| Formula | Space group | System | measured | Method | Remark | Volume [Å³/atom] |
|---|---|---|---|---|---|---|
| MgAuZn<sub>2</sub> | I4/mmm | - | - | HSE06 hybrid DFT | - | 16.0 |
| MoRh3Ga2 | P4/mmm | - | - | HSE06 hybrid DFT | - | 13.7 |
| Cd<sub>2</sub>HgSe<sub>3</sub> | Cc | -1.5% (001) biaxial strain | - | Stillinger-Weber (force field) | - | 27.3 |
| LaFe2Si2 | I4/mmm | - | - | DFT (PBEsol) | - | 15.7 |
| Ba<sub>2</sub>PSbO<sub>6</sub> | Fm-3m | - | - | GAM | - | 13.7 |
| NaAuCdSiS2Se2 | P1 | - | - | r²SCAN+D3(BJ) | - | 23.7 |
| ZnSnPAs | I2<sub>1</sub>2<sub>1</sub>2<sub>1</sub> | - | - | r2SCAN meta-GGA | - | 23.9 |
| LaLiBi<sub>2</sub> | P4/nmm | - | - | PET-OMat-S (machine-learned potential) | - | 28.8 |
| NbTiCN | P2/m | - | - | PET-OMat-S (machine-learned potential) | - | 10.6 |
| IrGe | Pnma | - | volume 15.37 Å³/atom (diffraction) | HISS | - | 15.1 |
| Cu<sub>3</sub>AsS<sub>2</sub>Se<sub>2</sub> | C2 | - | - | MACE-MPA-0 (machine-learned potential) | - | 20.3 |
| ordered Mg<sub>0.25</sub>Cd<sub>0.25</sub>Hg<sub>0.5</sub>Se | I-42m | - | - | r2SCAN meta-GGA | - | 28.5 |
| ScCuS<sub>2</sub> | P3m1 | - | volume 18.40 Å³/atom (diffraction) | HSE06 hybrid DFT | - | 18.4 |
| ordered Hg<sub>0.25</sub>Zn<sub>0.75</sub>Se<sub>0.25</sub>Te<sub>0.75</sub> | Amm2 | - | - | r²SCAN+D4 | - | 28.4 |
| ordered SrSe<sub>0.5</sub>Te<sub>0.5</sub> | R-3m | - | - | PET-MAD-S 1.6 (machine-learned potential) | - | 34.0 |
| Sc<sub>2</sub>MnAuC | P4/mmm | at p = 4 GPa | - | HSE03 | not the ground state | 15.9 |
| In<sub>2</sub>CF<sub>2</sub> | P-3m1 | - | - | r2SCAN meta-GGA | - | 13.1 |
| KTaO3 | Cmmm | - | KTaO3 (Pm-3m): volume 12.69 Å³/atom (298 K, diffraction) | DFT-LDA | - | 12.8 |
| iron monosilicide | Pm-3m | -2% (110) biaxial strain | - | CHGNet 0.3.0 (machine-learned potential) | - | 10.4 |
| B2 PdCu | Pm-3m | - | volume 13.34 Å³/atom (diffraction) | r²SCAN+rVV10 | - | 13.0 |
| Pb<sub>2</sub>CuO<sub>4</sub> | I4/mmm | - | - | DFT (PBEsol) | - | 12.8 |
| Ga4InAs5 | I-4m2 | - | - | PET-OMAD-S (machine-learned potential) | - | 23.8 |
| ordered SnS<sub>0.2</sub>Se<sub>0.4</sub>Te<sub>0.4</sub> | R3m | - | - | PET-OMAD-S (machine-learned potential) | - | 27.5 |
| Zr<sub>4</sub>In<sub>3</sub> | P6/mmm | - | - | WC | - | 21.7 |